{"compound": "tetragonal Na2HgSiTe4", "space_group": "I-42m", "method": "MS2", "reciprocal of the direction-averaged inverse hole effective mass [m_0]": 0.911}
{"compound": "monoclinic Li2In2TeSe3", "space_group": "C2", "method": "r2SCAN", "reciprocal of the direction-averaged inverse hole effective mass [m_0]": 0.469}
{"compound": "tetragonal Zr2Pt2AlSb", "space_group": "I-42d", "system": "in the Zr2Ni2AlSb lattice", "method": "PBEsol", "calculated band gap [eV]": 1.14}
{"compound": "orthorhombic Ca2Al3", "space_group": "Immm", "method": "PBEsol", "electron-phonon resistivity at 300 K [μΩ·cm]": 21.4}
{"compound": "CsCu3S2", "space_group": "C2/m", "method": "r²SCAN0", "calculated minimum vertical band gap [eV]": 2.715}
{"compound": "orthorhombic MgNiAl2", "space_group": "Cmcm", "method": "N12", "cell volume per atom [Å3/atom]": 15.2}
{"compound": "orthorhombic YAuC2", "space_group": "Amm2", "method": "PBEsol", "remark": "doubtful: it relaxed to a cell whose proportions differ from the given one's by over 8%; without LO-TO splitting", "highest-frequency Γ mode without LO–TO splitting [cm-1]": 1296}
{"compound": "orthorhombic ZnIn2", "space_group": "Cmmm", "method": "optB88-vdW", "remark": "doubtful: it includes the strain energy of another functional's geometry", "ΔH_f [eV per atom]": 0.10}
{"compound": "SnGe3O8", "space_group": "P2/m", "method": "TPSSh", "calculated minimum vertical band gap [eV]": 2.574}
{"compound": "orthorhombic MgCdZn4Se2Te4", "space_group": "C222", "system": "+2.4% shear deformation between [100] and [010]", "method": "PBEsol", "calculated band gap [eV]": 1.05}
{"compound": "hexagonal BaNi3Zn2", "space_group": "P6/mmm", "method": "HSE12s", "mean density of states in a window of roughly ±0.2 eV centred on E_F [states/eV per atom]": 0.338}
{"compound": "chalcopyrite CuInS2", "system": "+3% biaxial (001) strain at constant perpendicular cell length", "method": "PET-MAD-S 1.6 (machine-learned potential)", "remark": "without LO-TO splitting", "highest-frequency Γ mode without LO–TO splitting [cm-1]": 290, "experiment": "unstrained CuInS2 (I-42d): highest zone-centre phonon = 328 cm⁻¹ (infrared spectroscopy)"}
{"compound": "orthorhombic TaW3CN3", "space_group": "Pmm2", "system": "in the VW3CN3 lattice", "method": "PBEsol", "dimensionless electron–phonon coupling λ_el-ph": 0.625, "electron mean free path at 300 K [nm]": 6.444}
{"compound": "Ca3ZnAg2", "space_group": "P4/mmm", "method": "PET-MAD-S 1.6 (machine-learned potential)", "ΔH_f [eV per atom]": -0.27}
{"compound": "rhombohedral Ba2NF", "space_group": "R-3m", "system": "at p = 8 GPa", "method": "HSE06", "calculated minimum vertical band gap [eV]": 1.603}
{"compound": "orthorhombic CoAg5", "space_group": "Cmmm", "system": "in the PtAg5 lattice", "method": "PET-OMat-S (machine-learned potential)", "frequency of the lowest Γ-point optical mode (negative values denote imaginary frequencies) [cm-1]": 81.31}